{"compound": "Bi2Cu2InO4Se2", "space_group": "I4/mmm", "method": "r2SCAN+rVV10", "ω_p [eV]": 1.84, "root-mean-square Fermi velocity [×10⁵ m/s]": 3.36, "ρ·λ [×10⁻¹⁶ Ω m²]": 50.0, "smallest intraband plasma frequency [eV]": 0.30, "maximum plasma frequency [eV]": 2.24, "ρ_0λ along the best axis [×10⁻¹⁶ Ω m²]": 33.7}
{"compound": "defect chalcopyrite CdAl2Te4", "space_group": "I-4", "method": "r2SCAN+rVV10", "EFG tensor eigenvalue V_zz for Cd [×10²¹ V/m²]": 1.36, "EFG asymmetry (Cd)": 0.00, "EFG tensor eigenvalue V_zz for Te [×10²¹ V/m²]": -21.9, "EFG asymmetry (Te)": 0.51}
{"compound": "monoclinic KAlP2O7", "space_group": "P21/c, No. 14", "method": "r2SCAN", "V/N [Å³ per atom]": 12, "experimental value": "volume 12.34 Å³/atom (diffraction)"}
{"compound": "BaUHfS6", "space_group": "P-31c", "method": "r2SCAN+rVV10", "magnitude of C_Q(S) [MHz]": 2.57, "highest ν_NQR(S) [MHz]": 1.35}